ordered NbSe$_{0.5}$S$_{0.5}$ (P-6m2) by DFT-PBEsol -> formation enthalpy -0.9 eV per atom
Bi$_3$Mn$_4$As (P-6m2) by MACE-MPA-0 (machine-learned potential) -> single-crystal elastic constant C44 42.21 GPa, Poisson's ratio from the Hill-averaged bulk and shear moduli 0.305, polycrystalline longitudinal sound velocity 3.278 km/s, polycrystalline shear wave velocity 1.737 km/s, Debye temperature from elastic constants 207.8 K
VYN$_2$Br$_2$ (R3m), 0.5 GPa by PBE+D3(BJ) -> volume 18 Å3/atom
PbZnNi$_4$ (P-6m2) by PET-OMat-S (machine-learned potential) -> lowest ω$_{opt}$(Γ) (< 0 if imaginary) -67.99 cm⁻¹
Ca2MgH4Bi2O10 (P-1) by DFT (LDA) -> calculated minimum direct band gap 1.419 eV
tetragonal TiBaO$_3$ by DFT-r2SCAN -> volume 13 Å3/atom; vs observed: volume = 12.86 Å³/atom (diffraction)
Al$_2$Ni (P2$_1$/m), sheared by +1.12% between the [100] and [010] axes by EAM (force field) -> strain energy per atom 0.321 meV atom⁻¹, shear stress τ 0.684 GPa
ordered GaP$_{0.75}$As$_{0.25}$ (Cm), uniaxial strain ∥ [010]: +3% by DFT-PBE -> calculated band gap 0.9 eV; vs observed: GaP0.75As0.25 (alloy, F-43m): band gap = 2.12 eV (300 K, indirect, single-crystal epitaxial film, optical measurement)